{"formula": "SnSi7C8", "sg": "Pm", "xc": "GFN1-xTB (tight binding)", "bulk modulus B0 [GPa]": 198}
{"formula": "ZnCdTe2", "sg": "P-4m2", "xc": "PET-MAD-S 1.6 (machine-learned potential)", "V/N [Å³ per atom]": 31.7}
{"formula": "In₃P₂As(11-20)", "sg": "P3m1, No. 156", "case": "4.2 Å slab", "xc": "DFT (r2SCAN)", "conduction band minimum below the vacuum level [eV]": 3.50}
{"formula": "Ru₂CoPtAl₄ intermetallic", "sg": "P4/mmm, No. 123", "case": "(110) slab, 6.3 Å slab", "xc": "DFT (r2SCAN)", "work function [eV]": 4.85}
{"formula": "LaTiGe₂ (lanthanum titanium germanide)", "sg": "Cmcm, No. 63", "case": "(001) slab, 6.2 Å slab", "xc": "DFT (PBEsol)", "work function [eV]": 3.51}
{"formula": "ZrTiO₄ (zirconium titanium oxide)", "sg": "P2₁, No. 4", "xc": "vdW-DF-C09", "remark": "doubtful: it includes the strain energy of another functional's geometry", "ΔHf [eV per atom]": -3.54, "experimental value": "ZrTiO4 (Pbcn): formation enthalpy -2024.1 kJ/mol, or -3.4964 eV/atom (298 K)"}
{"formula": "MgCoO₂ (magnesium cobalt oxide)", "sg": "R-3m, No. 166", "case": "Bi-on-Co substitution, with 14.3% bismuth", "xc": "DFT (PBEsol)", "net spin magnetisation per cell [μB]": 17, "maximum local spin moment [μB]": 2.450}
{"formula": "RbO₃Cl", "sg": "R3m, No. 160", "xc": "DFT (PBE)", "V/N [Å³ per atom]": 19.8, "experimental value": "volume 17.51 Å³/atom (diffraction)"}
{"formula": "Cr₂TaNbSe₈ (chromium tantalum niobium selenide)", "sg": "Pm, No. 6", "xc": "rev-vdW-DF2", "magnetic moment per atom [Bohr magnetons per atom]": 0.42}
{"formula": "ThNiIn intermetallic", "sg": "P-62m, No. 189", "case": "(10-10) slab, 18.8 Å slab", "xc": "DFT (PBEsol)", "work function [eV]": 3.16}
{"formula": "IrPdGe₂ (iridium palladium germanide)", "sg": "Pmc2₁, No. 26", "case": "(010) slab, 18.6 Å slab", "xc": "DFT (r2SCAN)", "work function [eV]": 4.39}
{"formula": "CsRbZrF₆ (cesium rubidium zirconium fluoride)", "sg": "P-3m1, No. 164", "xc": "DFT (r2SCAN)", "V/N [Å³ per atom]": 18.4}
{"formula": "TiVGe4", "sg": "F222", "case": "(110) surface, 8.6 Å film", "xc": "rSCAN", "magnetic moment per atom [Bohr magnetons per atom]": 0.22}
{"formula": "In₂O₃ (indium oxide)", "sg": "Pbcn, No. 60", "case": "Ga-on-In substitution, with 6.25% gallium", "xc": "DFT (PBEsol)", "lattice parameter along the a axis [Å]": 7.943, "lattice parameter b [Å]": 5.494, "c lattice constant [Å]": 5.586, "average bond length at the dopant site (6 nearest neighbors) [Å]": 2.062, "volumetric strain based on volume per atom [%]": -1.547}
{"formula": "NbW3Se8", "sg": "P-6m2", "case": "S substituting for Se (site 2 of 4), 1 in 24", "xc": "DFT (r2SCAN)", "near-Fermi-level density of states (DOS, window half-width ≈ 0.4 eV) [states/eV per atom]": 0.227}
{"formula": "TaWS₃Se", "sg": "C2/m, No. 12", "case": "sheet, 1L nanosheet", "xc": "rev-vdW-DF2", "remark": "doubtful", "work function [eV]": 5.72}